Ga2AlBSb4 (space group P-42m) was studied in DFT-PBEsol, where its cell volume per atom equals 25.8 Å^3/atom.

gallium monoxide (space group Immm, No. 71) was studied in DFT (LDA), where its cell volume per atom equals 13.0 Å^3/atom.

Within HSE12+SOC, the platinum silicide PtSi2 (space group Fm-3m, No. 225) is found to have a cell volume per atom of 15.7 Å^3/atom.

CrMo2Ru6Si3 (space group Immm) was studied in hybrid DFT (HSE06) (remark: doubtful: the cell isn't fully relaxed), where its cell volume per atom equals 13.4 Å^3/atom.

Within DFT (LDA), K2YBiSe2S2 (space group P2/m, No. 10) is found to have a cell volume per atom of 26.3 Å^3/atom.

Sn3GeO8 (space group R-3, No. 148) was studied in MS2, where its cell volume per atom equals 10.5 Å^3/atom.

Within revTPSS, ditantalum nitride (space group P63/mmc, No. 194) is found to have a cell volume per atom of 13.3 Å^3/atom.

Within GFN1-xTB (tight binding), beta-Ga2O3 (space group C2/m) (-1.2% biaxial strain in the (100) plane) is found to have a cell volume per atom of 11.1 Å^3/atom. Experiment gives unstrained Ga2O3 (C2/m) a volume of 10.44 Å³/atom (273 K, diffraction).